Computed values

[SevenNet-0 (machine-learned potential)] TaIr7 (Fm-3m, no. 225): volume = 15 Å³ per atom
[HSE06] ScIr2Ga (Fm-3m, no. 225), (110) in-plane biaxial strain of +1%: volume = 15 Å³ per atom
[PET-OMat-S (machine-learned potential)] AlZn3 (R-3m, no. 166), (0001) in-plane biaxial strain of +3%: volume = 16 Å³ per atom
[r²SCAN+rVV10+SOC] Ti6HfNb2In3 (Cmmm, no. 65), (001) in-plane biaxial strain of +1.2%: volume = 19 Å³ per atom
[PBEsol] Li2ZrF6 (P-31m, no. 162): volume = 11 Å³ per atom [experiment: volume 11.09 Å³/atom (diffraction)]
[SG4] MoS3 (P6_3, no. 173): volume = 20 Å³ per atom
[optB88-vdW] Be3ZnSe4 (P-43m, no. 215), pressurized to 10 GPa: volume = 17 Å³ per atom
[optB88-vdW] ordered Zr0.5Ti0.5Te2 (P2/m, no. 10), uniaxially strained by -1% along [001]: volume = 29 Å³ per atom
[PBEsol] PdNiCl6 (R-3, no. 148) (remark: not the ground state): volume = 20 Å³ per atom
[rev-vdW-DF2] CaGaN (P4/mmm): volume = 16 Å³ per atom [experiment: CaGaN (P4/nmm): volume 16.05 Å³/atom (diffraction)]
[r2SCAN] Si2Te3S (C2): volume = 32 Å³ per atom
[r²SCAN+D3(BJ)-ATM] Zn8SeTe7 (P-4m2): volume = 27 Å³ per atom
[vdW-DF3-opt1] tetragonal HfO2, pressurized to 2.5 GPa: volume = 11 Å³ per atom [experiment: HfO2 (P21/c) at ambient pressure: volume 11.53 Å³/atom (diffraction)]
[PET-MAD-S 1.6 (machine-learned potential)] ordered CdSe0.5S0.5 (P3m1, no. 156): volume = 27 Å³ per atom
[PBEsol] BaCu2 (Cmmm, no. 65): volume = 23 Å³ per atom
[rSCAN] B2PAs (Pmc2_1, no. 26): volume = 13 Å³ per atom
[LDA] ordered Sn0.5Ge0.5 (P-6m2, no. 187): volume = 28 Å³ per atom
[rVV10] C5P4 (R3c), at 1 GPa: volume = 19 Å³ per atom
[r2SCAN] ScAuOSe (Cmme, no. 67): volume = 17 Å³ per atom
[HSE06+D3(BJ)] ordered Ta0.25Nb0.75S2 (C2/m, no. 12): volume = 18 Å³ per atom
[r2SCAN] Ca2Al3 (Fdd2, no. 43): volume = 24 Å³ per atom
[SevenNet-l3i5 (machine-learned potential)] ordered Sn0.2Ge0.4Si0.4 (R3m, no. 160): volume = 24 Å³ per atom
[PBEsol+D3(BJ)] Cs5AgCl4 (I4/mmm, no. 139): volume = 40 Å³ per atom
[GAM] B2 PdIn: volume = 18 Å³ per atom
[PBEsol] Mg2PbZnSe4 (I-42m, no. 121): volume = 28 Å³ per atom
[LDA] Ca2AsH (P-3m1): volume = 23 Å³ per atom
[PET-OMat-S (machine-learned potential)] Y3PtZn2 (P-3m1, no. 164): volume = 22 Å³ per atom
[PET-OMAD-S (machine-learned potential)] YAuCu (I4mm, no. 107): volume = 19 Å³ per atom
[PET-MAD-S 1.6 (machine-learned potential)] Li2ZnGeS4 (I-42m, no. 121): volume = 20 Å³ per atom [experiment: Li2ZnGeS4 (Pc): volume 19.84 Å³/atom (296 K, diffraction)]
[r2SCAN] Ge4C (R3m, no. 160): volume = 18 Å³ per atom
[CHGNet 0.3.0 (machine-learned potential)] FeSi (Pm-3m, no. 221), (110) in-plane biaxial strain of +1%: volume = 11 Å³ per atom
[r2SCAN] CaI2 (P4_2/mnm, no. 136): volume = 43 Å³ per atom